AuCu [P63/mmc] by MACE-MPA-0 (machine-learned potential) → E_form 0.21 eV atom⁻¹ [observed: AuCu (phase not stated): formation enthalpy = -4.46 kcal/mol, or -0.0967 eV/atom (298.15 K)]
CoCu [R-3m] by WC → net magnetic moment μ 0.82 μB per atom
CdSc2Te4 [No. 82] by r²SCAN → cell length a 6.405 Å, lattice parameter c 12.77 Å, density 4.520 g/cm3, average nearest-neighbor distance 2.807 Å, shortest Cd–neighbor distance in the first coordination shell 2.856 Å, longest center-to-vertex distance in the Cd coordination polyhedron 2.856 Å
ordered AlAs0.5Sb0.5 [No. 160], -1% uniaxial strain along [11-20] by optB88-vdW → calculated minimum direct band gap 0.418 eV
W3Se4Te2 [P3m1] by rVV10 → density 8.956 g/cm3, average nearest-neighbor distance 2.632 Å, cell length a 3.428 Å, lattice parameter c 20.45 Å, average nearest-neighbor distance at the 6-coordinate W site 2.656 Å
InN, +1.5% biaxial strain in the (0001) plane, other dimensions held by PBE+D3 (remark: without LO-TO splitting) → highest Γ-point phonon frequency 529 cm⁻¹ [observed: InN (F-43m): highest zone-centre phonon = 457 cm⁻¹ (film, Raman scattering)]
Sr2TiSnO6 [No. 123], on the lattice of Ba2TiSnO6 by PBEsol → average nearest-neighbor distance 2.154 Å, average nearest-neighbor distance at the 12-coordinate Sr site 2.863 Å
GeSi3C3Sn [No. 156], at 4 GPa by LDA → volume 13.2 A^3/atom
Sb2SeTe2 [No. 160] by LDA → calculated bandgap energy 0.18 eV [observed: Sb2SeTe2 (alloy, R-3m): band gap = 0.24 eV (300 K, infrared transmission)]
PbSi5Ge4C2 [Cm], +0.5% biaxial strain in the (001) plane by PET-OMat-S (machine-learned potential) → total energy per atom referenced to zero strain 0.491 meV/atom, mean in-plane stress (negative in compression) 0.839 GPa
ordered Mg0.5Zn0.5Cl2 [No. 12], +1.6% biaxial strain in the (100) plane by PBE+D3(BJ) (remark: doubtful) → hole effective mass mh* harmonically averaged over directions 2.099 m_0
ordered Si0.5Ge0.5 [No. 194] by PBE → volume 18.4 A^3/atom
Ba2PbTiO6 [No. 225], at 5 GPa by PBE → volume 14.0 A^3/atom
cassiterite (SnO2), +1.5% biaxial strain in the (001) plane, other dimensions held by LDA → conduction-band effective mass 0.14 m_0 [observed: unstrained SnO2 (P42/mnm): electron mass = 0.3 m_e (density-of-states)]
TiWNi2Si4 [No. 10], at 2 GPa by r²SCAN → near-Fermi-level density of states (DOS, window half-width ≈ 0.2 eV) 0.429 states/eV per atom
CsCl-type TiRu, -1.6% biaxial strain in the (001) plane by r²SCAN → near-Fermi-level density of states (DOS, window half-width ≈ 0.2 eV) 0.228 states/eV per atom, ⟨vF⟩ 7.591 10⁵ m/s, total energy per atom referenced to zero strain 13.11 meV/atom, mean in-plane stress (negative in compression) -8.572 GPa
BeCd3Hg3S7 [R3m] by PET-OMat-S (machine-learned potential) → volume 24.8 A^3/atom
ordered Cd2MnSe1.5Te1.5 [No. 6], -1.2% biaxial strain in the (001) plane by PBE → cell length a 7.651 Å, lattice constant b 4.431 Å, lattice parameter c 10.99 Å, density 5.254 g/cm3, average nearest-neighbor distance 2.666 Å, shortest Te–neighbor distance in the first coordination shell 2.714 Å
GeSb2SeTe3, 2D sheet, +1% uniaxial strain along a shortest lattice vector by SevenNet-0 (machine-learned potential) → total energy per atom referenced to zero strain 0.338 meV/atom, 2D uniaxial stress σ (positive in tension) 0.486 N/m
NbMo [No. 65], +1.5% biaxial strain in the (100) plane by PBEsol → lowest zone-center optical phonon frequency (negative if imaginary) 189.7 cm⁻¹
K3BaSe2I [P4/mmm], on the lattice of K3BaSe2Br by PBEsol (remark: doubtful: differences from other cells or methods may come from unequal k-meshes, smearings or other settings) → relative permittivity εr (electronic contribution, averaged over directions) 4.060
MnRhB2P2 [No. 6] by PET-OMat-S (machine-learned potential) (remark: without LO-TO splitting) → highest Γ-point phonon frequency 648 cm⁻¹
Pt3PdSi4 [Pm] by PBE → cell length a 5.647 Å, lattice constant b 3.593 Å, lattice parameter c 6.031 Å, density 10.91 g/cm3, average nearest-neighbor distance 2.442 Å, cell angle beta (conventional cell) 90.10 °
TaIrSi2 [No. 26] by TPSS → near-Fermi-level density of states (DOS, window half-width ≈ 0.2 eV) 0.323 states/eV per atom
PtFeNi6 [No. 65] by PBEsol → net magnetic moment μ 0.87 μB per atom
cubic BaZrO3 [No. 221], +2.4% uniaxial strain along [111], other dimensions held by vdW-DF2 → total energy per atom referenced to zero strain 6.955 meV/atom, uniaxial stress (tension positive) 5.683 GPa
ordered Sn0.25Ge0.75 [No. 164], -1.6% biaxial strain in the (0001) plane by GFN1-xTB (tight binding) (remark: without LO-TO splitting) → highest Γ-point phonon frequency 247 cm⁻¹
Al4PSb2As [Pm] by MACE-MPA-0 (machine-learned potential) → lowest zone-center optical phonon frequency (negative if imaginary) 64.30 cm⁻¹
WMoS3Se [Cm] by GFN1-xTB (tight binding) (remark: doubtful: it relaxed to a cell whose proportions differ from the given one's by over 8%) → hole effective mass mh* harmonically averaged over directions 0.877 m_0
Bi2FeAlO6 [No. 146] by BLYP (remark: doubtful: it includes the strain energy of another functional's geometry) → E_form -1.63 eV atom⁻¹
ZnTe, +0.8% biaxial strain in the (001) plane by PBEsol → volume 28.1 A^3/atom [observed: unstrained ZnTe (F-43m): volume = 28.22 Å³/atom (diffraction)]
Al3N2P [No. 156] by PBE → lowest zone-center optical phonon frequency (negative if imaginary) 119.3 cm⁻¹